DFT results

At the r2SCAN level, La2 Mg1 Sb4 (space group P-4m2) shows a formation enthalpy of -0.99 eV per atom. At the PBE level, N6 Pa3 U1 (space group R3) shows a cell volume per atom of 15.4 Å³ per atom. At the HSE06 level, ordered Mg0.5Cd0.5Be2As2 (space group R-3m) shows a calculated VBM–CBM gap of 0.18 eV. According to PBE, Ba1 Ho2 Ni1 O5 (space group Immm) (remark: 4f moments left out) has a max. atomic moment of 1.38 μ_B, a magnetization of 0.00 T and a min(E_non-FM) − E_FM of -145 meV per magnetic atom. According to r2SCAN+rVV10, BaCaY2Te5 (space group Cmcm) has a net spin moment of 0.00 μB/atom. At the r2SCAN level, LaCuSiS4 (space group I-4) shows a calculated VBM–CBM gap of 1.06 eV. At the r2SCAN+U level, Mn1 Na1 O4 Rb2 (space group P21/m) shows a ρ_calc of 3.76 g/cm³. At the r2SCAN+rVV10 level, Br4 S1 Tl6 (space group P4/mnc) shows a cell volume per atom of 31.5 Å³ per atom. According to r2SCAN, NaCuMnTe2 (space group Fdd2) has a calculated E_g (direct) of 1.69 eV. According to r2SCAN, B2 La1 Mn2 (space group I4/mmm) has a net spin moment of 0.89 μB/atom. Experimentally, GeO2 (P42/mnm) has a band gap of 4.68 eV (rutile, 10 K, optical absorption). According to HSE06, rutile GeO2 (space group P42/mnm) has a calculated E_g (direct) of 3.74 eV. At the r2SCAN+U level, V2F9 (space group P1) shows a cell volume per atom of 12.9 Å³ per atom. According to r2SCAN+rVV10, Br3 Cs2 Na1 (space group Immm) has a formation enthalpy of -1.90 eV per atom. According to r2SCAN, Mo3 O13 Si2 (space group P1) has a ρ_calc of 3.57 g/cm³, an E_hull (compound itself excluded from the hull) of 94 meV atom⁻¹ and an atomization energy per atom of 5.80 eV per atom. According to r2SCAN, Al3 Sc2 Si1 (space group Amm2) has a formation enthalpy of -0.40 eV per atom. According to r2SCAN+rVV10, Br6 Pt1 S2 (space group P-1) has a ρ_calc of 4.87 g/cm³, an E_hull (compound itself excluded from the hull) of 13 meV atom⁻¹ and an atomization energy per atom of 2.54 eV per atom.